First-principles data

Within DFT (PBEsol), a sheet of Cd2In2O5 is found to have a lattice parameter a of 3.313 angstrom, an average nearest-neighbour interatomic distance of 2.226 angstrom and a thickness t measured between outermost atomic centres of 9.950 angstrom. An isolated sheet of ordered WS<sub>1.5</sub>Se<sub>0.5</sub> (+1% uniaxial strain along the shortest lattice vector) was studied in DFT (PBE), where its lattice parameter a equals 3.250 angstrom, its cell length b equals 5.557 angstrom, its average nearest-neighbour interatomic distance equals 2.437 angstrom, its thickness t measured between outermost atomic centres equals 3.293 angstrom, its minimum first-shell distance around Se equals 2.544 angstrom and its longest Se–X distance (X = first-shell neighbor) equals 2.549 angstrom. Within DFT (PBEsol), Sn4GeSi3 (space group R3m) (-1% biaxial strain in the (0001) plane) is found to have a lattice parameter a of 4.182 angstrom, a c lattice constant of 42.52 angstrom, a ρ of 4.887 g/cm3, an average nearest-neighbour interatomic distance of 2.548 angstrom, a minimum first-shell distance around Ge of 2.506 angstrom and a longest Ge–X distance (X = first-shell neighbor) of 2.646 angstrom. the potassium silver vanadium selenide K<sub>2</sub>AgVSe<sub>4</sub> (space group Fddd) was studied in DFT (PBEsol), where its lattice parameter a equals 5.876 angstrom, its cell length b equals 13.18 angstrom, its c lattice constant equals 22.89 angstrom, its ρ equals 4.142 g/cm3, its average nearest-neighbour interatomic distance equals 2.593 angstrom and its minimum first-shell distance around V equals 2.303 angstrom. Measurements on it find a = 5.972, b = 13.302, c = 23.099 Å (diffraction, on the paper's own axes). Within DFT (PBE), the strontium lead zirconium oxide SrPbZr<sub>2</sub>O<sub>6</sub> (space group Pmm2) is found to have a lattice parameter a of 4.147 angstrom, a cell length b of 8.328 angstrom, a c lattice constant of 4.264 angstrom, a ρ of 6.465 g/cm3 and an average nearest-neighbour interatomic distance of 2.155 angstrom. Within DFT (PBE), an isolated sheet of aluminum gallium magnesium sulfide AlGaMgS<sub>4</sub> is found to have a lattice parameter a of 3.759 angstrom, an average nearest-neighbour interatomic distance of 2.352 angstrom and a thickness t measured between outermost atomic centres of 9.314 angstrom. Within DFT (PBEsol), ordered InSe<sub>0.5</sub>S<sub>0.5</sub> (space group Pmn2<sub>1</sub>) is found to have a lattice parameter a of 4.035 angstrom, a cell length b of 10.87 angstrom, a c lattice constant of 4.428 angstrom, a ρ of 5.826 g/cm3 and an average nearest-neighbour interatomic distance of 2.578 angstrom. Within PBE+U, the europium palladium rhodium germanide EuPdRhGe<sub>2</sub> (space group P4/nmm) is found to have a lattice parameter a of 4.297 angstrom and a c lattice constant of 10.52 angstrom. Within DFT (PBEsol), HfW2TiSi4 (space group Pm) is found to have a lattice parameter a of 4.869 angstrom, a cell length b of 4.014 angstrom, a c lattice constant of 6.087 angstrom, a ρ of 9.863 g/cm3, an average nearest-neighbour interatomic distance of 2.535 angstrom and a ∠(a, c) of the conventional cell of 90.84 degrees. Within PBE+D3(BJ), HfTaSe4 (space group C2/m) is found to have a lattice parameter a of 13.65 angstrom, a cell length b of 3.559 angstrom, a c lattice constant of 6.196 angstrom, a ρ of 8.345 g/cm3, an average nearest-neighbour interatomic distance of 2.613 angstrom and a ∠(a, c) of the conventional cell of 116.8 degrees. In2GaAlO6 (space group R3) was studied in DFT (PBE), where its lattice parameter a equals 5.232 angstrom, its c lattice constant equals 14.23 angstrom, its ρ equals 6.237 g/cm3 and its average nearest-neighbour interatomic distance equals 1.984 angstrom. Within DFT (PBE), MoFe<sub>2</sub>Al intermetallic (space group I4/mmm) (under biaxial strain of -4.5% in the (001) plane) is found to have a lattice parameter a of 4.005 angstrom, a c lattice constant of 6.167 angstrom, a ρ of 7.879 g/cm3, an average nearest-neighbour interatomic distance of 2.527 angstrom, a minimum first-shell distance around Mo of 2.527 angstrom and a longest Mo–X distance (X = first-shell neighbor) of 2.527 angstrom. Within DFT (PBEsol), NbW intermetallic (space group Cmme) is found to have a lattice parameter a of 3.191 angstrom, a cell length b of 4.538 angstrom, a c lattice constant of 9.102 angstrom, a ρ of 13.95 g/cm3, an average nearest-neighbour interatomic distance of 2.734 angstrom and a smallest separation between any tungsten atom and another atom of 2.695 angstrom. B3 N4 Sc1 (space group Pmm2) (P = 1.5 GPa) was studied in rev-vdW-DF2, where its lattice parameter a equals 2.634 angstrom, its cell length b equals 5.481 angstrom, its c lattice constant equals 10.04 angstrom, its ρ equals 3.057 g/cm3, its average nearest-neighbour interatomic distance equals 1.520 angstrom and its average Sc-site bond length (3 nearest neighbors) equals 2.010 angstrom. Within DFT (PBE), Ta<sub>2</sub>Ga intermetallic (space group P6<sub>3</sub>/mmc) is found to have a lattice parameter a of 4.640 angstrom, a c lattice constant of 5.489 angstrom, a ρ of 14.01 g/cm3 and an average nearest-neighbour interatomic distance of 2.701 angstrom. Within PBE+D3(BJ), Sn2S3Se (space group P3m1) (-1.5% biaxial strain in the (11-20) plane) is found to have a lattice parameter a of 3.672 angstrom, a c lattice constant of 11.62 angstrom, a ρ of 4.996 g/cm3, an average nearest-neighbour interatomic distance of 2.590 angstrom, a minimum first-shell distance around Se of 2.672 angstrom and a longest Se–X distance (X = first-shell neighbor) of 2.688 angstrom.